Simulation summary

monoclinic W2ZrS5Se in Cm, (001)-plane biaxial strain: +0.75%
functional: rVV10
remark: without LO-TO splitting
highest-frequency Γ mode without LO–TO splitting: 402 1/cm

orthorhombic Mo4Ti3Ta in Pmmm
functional: r²SCAN
remark: without LO-TO splitting
highest-frequency Γ mode without LO–TO splitting: 252 1/cm

orthorhombic Rh2Pt in Cmcm
functional: GGA-PBEsol
remark: without LO-TO splitting
highest-frequency Γ mode without LO–TO splitting: 228 1/cm

monoclinic NiSr2BaO4 in C2/c, 7.5 GPa
functional: MACE-MPA-0+D3(BJ) (machine-learned potential)
remark: without LO-TO splitting
highest-frequency Γ mode without LO–TO splitting: 571 1/cm

tetragonal WTiCN in I41md
functional: GGA-PBEsol
remark: without LO-TO splitting
highest-frequency Γ mode without LO–TO splitting: 687 1/cm

cubic MoBaO3, uniaxial strain ∥ [111]: -2%
functional: HSE12s+SOC
remark: without LO-TO splitting
highest-frequency Γ mode without LO–TO splitting: 565 1/cm

rhombohedral ordered MgSe0.25Te0.75 in R3m, (0001)-plane biaxial strain: -1.6%
functional: r²SCAN
remark: without LO-TO splitting
highest-frequency Γ mode without LO–TO splitting: 314 1/cm

trigonal SnInSb in P3m1
functional: GGA-PBEsol
remark: without LO-TO splitting
highest-frequency Γ mode without LO–TO splitting: 123 1/cm

orthorhombic ordered Sn0.125Si0.875 in Pmm2
functional: GGA-PBEsol
remark: without LO-TO splitting
highest-frequency Γ mode without LO–TO splitting: 495 1/cm

tetragonal AuRu2Y3 in P4/mmm, uniaxial strain ∥ [100]: +3%, transverse dimensions constant
functional: PET-OMAD-S (machine-learned potential)
remark: without LO-TO splitting
highest-frequency Γ mode without LO–TO splitting: 207 1/cm

hexagonal NiBaSe3 in P63/mmc
functional: PET-OMAD-S (machine-learned potential)
remark: without LO-TO splitting
highest-frequency Γ mode without LO–TO splitting: 254 1/cm

MnPbO3 in R-3
functional: MACE-MPA-0 (machine-learned potential)
remark: without LO-TO splitting
highest-frequency Γ mode without LO–TO splitting: 609 1/cm

BaMgCu2 in R-3m, on the lattice of BaMgAu2
functional: r²SCAN
remark: without LO-TO splitting
highest-frequency Γ mode without LO–TO splitting: 234 1/cm

tetragonal CrPb2O4 in I4/mmm, fixed Ba2CrO4 cell
functional: GGA-PBEsol
remark: without LO-TO splitting
highest-frequency Γ mode without LO–TO splitting: 439 1/cm

monoclinic vanadium tetraphosphide in C2/c, (100)-plane biaxial strain: -2.4%, cell clamped out of plane
functional: PET-OMat-S (machine-learned potential)
remark: without LO-TO splitting
highest-frequency Γ mode without LO–TO splitting: 493 1/cm

chalcopyrite copper gallium telluride, uniaxial strain ∥ [100]: +3%, transverse dimensions constant
functional: HSE
remark: without LO-TO splitting
highest-frequency Γ mode without LO–TO splitting: 202 1/cm

trigonal Cu2MoTi3 in P-3m1
functional: PET-OMat-S (machine-learned potential)
remark: without LO-TO splitting
highest-frequency Γ mode without LO–TO splitting: 237 1/cm

monoclinic NiCaBa in P21/m
functional: DFT-LDA
remark: without LO-TO splitting
highest-frequency Γ mode without LO–TO splitting: 187 1/cm

orthorhombic NiRuMo2 in Pmmm
functional: GGA-PBEsol
remark: without LO-TO splitting
highest-frequency Γ mode without LO–TO splitting: 245 1/cm

tialite (aluminum titanate), uniaxial strain ∥ [010]: +2.4%, transverse dimensions constant
functional: r²SCAN
remark: without LO-TO splitting
highest-frequency Γ mode without LO–TO splitting: 864 1/cm

Cu2GeSSe2 in Cmc21, -1.2% biaxial strain in the (010) plane
functional: r²SCAN
remark: without LO-TO splitting
highest-frequency Γ mode without LO–TO splitting: 322 1/cm

KTaSe2 in P-6m2
functional: r²SCAN
remark: without LO-TO splitting
highest-frequency Γ mode without LO–TO splitting: 262 1/cm

orthorhombic Pd2W in Immm, (001)-plane biaxial strain: +1%
functional: GGA-PBEsol
remark: without LO-TO splitting
highest-frequency Γ mode without LO–TO splitting: 229 1/cm

tetragonal beryllium telluride in P42/mnm
functional: GGA-PBEsol
remark: without LO-TO splitting
highest-frequency Γ mode without LO–TO splitting: 511 1/cm
lab value: BeTe (F-43m): highest zone-centre phonon = 461 cm⁻¹ (film, Raman scattering)